Simulation summary

Formula	Symmetry	Functional	Result	measured
PuNaKBr6	P-31c, #163	HSE	calculated lowest direct bandgap 2.23 eV	-
GaFeCl5	C2/c, #15	HSE	calculated lowest direct bandgap 4.02 eV	-
BaSr2PbO5	Immm	HSE	calculated lowest direct bandgap 3.20 eV; calculated band gap in the presence of spin-orbit coupling 3.07 eV; calculated SOC-corrected minimum direct gap 3.22 eV	-
CaGe2S4	Pnma	HSE	calculated lowest direct bandgap 2.50 eV; calculated band gap in the presence of spin-orbit coupling 2.21 eV	-
IrMg2CuO6	P2_1/c, #14	HSE	calculated lowest direct bandgap 0.56 eV	-
SrFe2IrO6(O2)	P-1	HSE	calculated lowest direct bandgap 0.90 eV	-
MnHC2O3	P2_1/c, #14	HSE	calculated lowest direct bandgap 2.87 eV	-
UCsS3	Pm-3m, #221	r2SCAN+rVV10	calculated lowest direct bandgap 0.98 eV	-
C8H8Cu3Na2O16	P-1	r2SCAN+rVV10	calculated lowest direct bandgap 1.23 eV	-
cubic YOF	F-43m	HSE	calculated lowest direct bandgap 7.57 eV; calculated band gap in the presence of spin-orbit coupling 7.51 eV	YOF (R-3m): band gap = 7.2 eV (powder)
Sn2NpLiCl8	P-1, #2	r2SCAN+rVV10	calculated lowest direct bandgap 1.84 eV; calculated band gap in the presence of spin-orbit coupling 1.73 eV	-
Li3As11	Cm	HSE	calculated lowest direct bandgap 1.62 eV; calculated band gap in the presence of spin-orbit coupling 1.17 eV	-
BiAgO2	P2_1/m, #11	HSE	calculated lowest direct bandgap 2.86 eV; calculated band gap in the presence of spin-orbit coupling 2.15 eV; calculated SOC-corrected minimum direct gap 2.78 eV	-
C16H24Cl2N2O4	P-1, #2	HSE	calculated lowest direct bandgap 2.61 eV; calculated band gap in the presence of spin-orbit coupling 2.61 eV	-
Li8SbS6	R-3	HSE	calculated lowest direct bandgap 0.72 eV; calculated band gap in the presence of spin-orbit coupling 0.55 eV	-
CoSr2TlO5	Cmc2_1, #36	HSE	calculated lowest direct bandgap 2.80 eV; calculated band gap in the presence of spin-orbit coupling 2.60 eV	-
beta-quartz-type beryllium fluoride	-	HSE	calculated lowest direct bandgap 10.50 eV; calculated band gap in the presence of spin-orbit coupling 10.43 eV	-
Gd2LiAsS2	Immm, #71	HSE	calculated lowest direct bandgap 1.70 eV	-
C10H10N2	Fdd2, #43	r2SCAN+rVV10	calculated lowest direct bandgap 3.24 eV	-
AuCs2Br7	I4/mmm, #139	HSE	calculated lowest direct bandgap 2.00 eV; calculated band gap in the presence of spin-orbit coupling 1.88 eV; calculated SOC-corrected minimum direct gap 2.01 eV	-
HgCuLi2F6	P2_1/c, #14	HSE	calculated lowest direct bandgap 4.09 eV; calculated band gap in the presence of spin-orbit coupling 4.08 eV	-
LaMn3Sc4O12	Im-3	HSE	calculated lowest direct bandgap 4.14 eV	-
barium pyrophosphate (Ba2P2O7)	Pnma, #62	HSE	calculated lowest direct bandgap 6.97 eV; calculated band gap in the presence of spin-orbit coupling 6.97 eV	-
EuPbI4	P2/m, #10	HSE	calculated lowest direct bandgap 2.71 eV	-